[r²SCAN] IrCu2Ag (P4mm): calculated bandgap energy = 0.0 eV
[r2SCAN+rVV10] MoH2F8 (P21): calculated bandgap energy = 4.0 eV
[r²SCAN] ScIn2N3 (Pnma): calculated bandgap energy = 0.7 eV
[G0W0 with spin-orbit coupling] Pb5Se4Cl2 (C2/m): calculated bandgap energy = 1.1 eV
[HSE] Na4CdOF4 (P42/m): calculated bandgap energy = 3.4 eV
[r²SCAN] chalcopyrite CdSiAs2: calculated bandgap energy = 1.1 eV [experiment: band gap 1.6 eV]
[HSE06+D3] NiZrSe5 (P2_1/m): calculated bandgap energy = 0.1 eV
[r2SCAN+U] Fe2F7 (R-3): calculated bandgap energy = 3.5 eV